{"compound": "ordered Sn₀.₃Ge₀.₇", "space_group": "R3m", "method": "DFT (r2SCAN)", "formation energy [eV/atom]": 0.09}
{"compound": "indium(I) tetrafluoroborate", "space_group": "I-42m", "method": "DFT (r2SCAN)", "electron effective mass [m_e]": 0.74}
{"compound": "Pb3HgSn2Te6", "space_group": "Amm2", "method": "PET-OMAD-S (machine-learned potential)", "volume [Å³/atom]": 31.6}
{"compound": "Cu₇Te", "space_group": "Fm-3m", "system": "lattice parameters set to Pd₇Te values", "method": "WC", "calculated band gap [eV]": 0.00}
{"compound": "RbNaCdSe₂", "space_group": "I-4m2", "method": "DFT (PBEsol)", "bulk modulus [GPa]": 21}
{"compound": "PdSnF6", "space_group": "R-3", "system": "+1.5% biaxial strain in the (0001) plane", "method": "vdW-DF-cx", "density of states within about 0.2 eV of the Fermi level [states/eV per atom]": 0.836}
{"compound": "MgSnP2O8", "space_group": "C2/m", "system": "-0.5% biaxial strain in the (100) plane", "method": "HSE06+BSE", "binding energy of the lowest direct exciton [eV]": 0.680, "refractive index at 589 nm with excitons": 1.770}
{"compound": "Al₂SnO₅", "space_group": "Cmcm", "system": "lattice parameters set to Al₂TiO₅ values", "method": "hybrid DFT (HSE06)", "calculated smallest direct gap [eV]": 5.740}
{"compound": "MgPbCdZnTe₄", "space_group": "P2/m", "method": "BLYP", "remark": "doubtful: it includes the strain energy of another functional's geometry", "formation energy [eV/atom]": -0.37}
{"compound": "tin disulfide", "space_group": "Ibam", "method": "rVV10", "lowest optical phonon at the zone centre (negative if imaginary) [cm⁻¹]": 53.07}
{"compound": "SbTe₅", "space_group": "P2/m", "method": "PET-OMAD-S (machine-learned potential)", "bulk modulus [GPa]": 43}
{"compound": "Tl", "space_group": "P63/mmc", "observed": "volume = 28.04 Å³/atom (5 K, diffraction)", "method": "BLYP", "volume [Å³/atom]": 36.2}